DFT results

In experiments on Li2CdSnS4 (Pmn21), the volume is 22.48 Å³/atom (296 K, diffraction). Li2CdSnS4 [I-42m] was studied in SevenNet-0 (machine-learned potential), where its mean atomic volume equals 23.3 Å^3/atom.

Within HSE06, orthorhombic indium tungstate (biaxial ε∥ = +1.5%, (001) plane) is found to have a computed band-gap energy of 6.12 eV.

As measured, CeAg2In (Fm-3m) has an ordered moment of 0.95 μB (L21 Heusler, for Ce, 2 K, neutron diffraction). CeAg2In [Fm-3m] was studied in r2SCAN, where its max. atomic spin moment ms equals 0.607 μB.

Measurements on Mn2Au5 (C2/m) find a volume of 16.67 Å³/atom (diffraction). Within LDA, Mn2Au5 [C2/m] (non-spin-polarized) is found to have a mean atomic volume of 15.5 Å^3/atom.

La2Ti2SiO9 [C2/m] was studied in evGW@r²SCAN, where its computed direct gap Eg,dir equals 5.671 eV.

NiAg2CuSn4 [C2/m] was studied in SevenNet-l3i5 (machine-learned potential), where its mean atomic volume equals 21.3 Å^3/atom.

Within HSE06, Be2Cd3SSe4 [I-4m2] (biaxial ε∥ = -1.5%, (001) plane) is found to have a computed band-gap energy of 1.94 eV.

As measured, As2Te3 (C2/m) has a volume of 28.25 Å³/atom (diffraction). rhombohedral arsenic telluride was studied in LDA, where its mean atomic volume equals 26.4 Å^3/atom.

Ni5Si [Cmmm] (moments aligned ferromagnetically) was studied in r2SCAN, where its E_f equals -0.27 eV per atom.

TaRh2 [Immm] (at the lattice parameters of TaPd2) was studied in PBEsol+SOC, where its computed band-gap energy equals 0.00 eV.

Pd7Al [Fm-3m] was studied in OFR2, where its D(E) averaged from about 0.2 eV below to about 0.2 eV above EF equals 1.316 states/eV per atom.

Within SevenNet-l3i5 (machine-learned potential), BaTi2InO6 [Cm] is found to have a minimum optical phonon frequency ω_min at the Γ point (imaginary modes negative) of 66.57 1/cm.

GaNbF8 [Cmmm] was studied in DD-RSH-CAM, where its computed band-gap energy equals 9.02 eV.

Within r2SCAN, Ru3Co2 [I4/mmm] (+2.4% uniaxial strain along [001]) (remark: doubtful: it relaxed to a cell whose proportions differ from the given one's by over 8%) is found to have a D(E) averaged from about 0.2 eV below to about 0.2 eV above EF of 1.090 states/eV per atom, a spin polarization around the Fermi energy of -26.26 %, a max. atomic spin moment ms of 2.036 μB, an orbital magnetic moment of the most magnetic element of 0.083 μB, a strain energy of 3.914 meV per atom and a stress along the uniaxial loading direction (positive for tension) of 3.242 GPa.

Within MACE-MPA-0 (machine-learned potential), TiW8 [I4/mmm] is found to have a modulus of rigidity (Hill average) of 135.9 GPa, a VRH Young's modulus of 358.9 GPa, an elastic constant C11 of 535.4 GPa, an elastic constant C12 of 230.9 GPa, an elastic constant C13 of 229.5 GPa and an elastic constant C33 of 550.0 GPa.

InPTe [C2/m] was studied in MACE-MPA-0+D3(BJ) (machine-learned potential), where its bulk modulus K equals 21 GPa.

K2CaH4 [I4/mmm] was studied in PBEsol, where its computed direct gap Eg,dir equals 3.300 eV.

Within r2SCAN, rock-salt TaC [Fm-3m] (remark: doubtful; without LO-TO splitting) is found to have a highest phonon wavenumber at q = 0 (without LO–TO splitting) of 534 1/cm.

YSc3O6 [R-3] was studied in r2SCAN, where its mean atomic volume equals 13.2 Å^3/atom.

Within vdW-DF-cx, Mn2MoSeTe5 [Cm] (remark: doubtful) is found to have a D(E) averaged from about 0.2 eV below to about 0.2 eV above EF of 0.708 states/eV per atom, a spin polarization around the Fermi energy of -37.10 % and a max. atomic spin moment ms of 2.998 μB.

Within HSE06, CsVAs2O7 [C2] (remark: doubtful: it includes the strain energy of another functional's geometry) is found to have an E_f of -1.76 eV per atom.

Within PBEsol, D019 Fe3Ga [P6_3/mmc] (biaxial ε∥ = -3%, (0001) plane) is found to have a magnetization M of 1.48 μB/atom.

Ti4IrNi3 [R-3m] (biaxial ε∥ = +1.6%, (0001) plane) was studied in HSE06, where its mean atomic volume equals 13.9 Å^3/atom.

Within HLE16, YLuIn2O6 [P-3m1] is found to have a computed band-gap energy of 3.17 eV.

MnPd4Cu3Ni [Fmm2] (external pressure of 2 GPa) was studied in PBEsol, where its cell parameter a equals 3.754 Å, its lattice parameter b equals 11.09 Å, its c-axis length equals 11.04 Å, its mass density equals 10.55 g/cm^3, its average nearest-neighbour interatomic distance equals 2.537 Å and its shortest Pd–X distance (X in the first shell) equals 2.509 Å.

Zn2SiS4 [I-42d] was studied in SevenNet-0 (machine-learned potential), where its mean atomic volume equals 20.7 Å^3/atom.

Within M08-HX, GaBP2 [P3m1] (biaxial ε∥ = +1.6%, (11-20) plane) is found to have a computed band-gap energy of 2.93 eV.

CaMo2O4 [I4_1/amd] was studied in HSE06, where its magnetization M equals 0.00 μB/atom.

Experimentally, InN (wurtzite, P63mc) has a band gap of 0.7 eV (298 K, approximate). rock-salt indium nitride [Fm-3m] was studied in TASK, where its computed direct gap Eg,dir equals 1.725 eV.

ordered Hf0.25Zr0.75O2 [I-42m] (biaxial ε∥ = -0.75%, (100) plane) was studied in HSE06, where its computed direct gap Eg,dir equals 5.669 eV and its median of the energy distribution of optical transitions equals 9.939 eV.

Within BEEF-vdW, Co2FeSi [Fm-3m] is found to have a mean atomic volume of 11.2 Å^3/atom.

Hf2Ni2Au [P4/mbm] was studied in PBEsol+DMFT, where its maximum long-time d-shell magnetic moment in the paramagnetic phase equals 0.036 μB, its instantaneous d-shell moment (maximum over sites) equals 1.029 μB and its quasiparticle mass enhancement equals 1.074.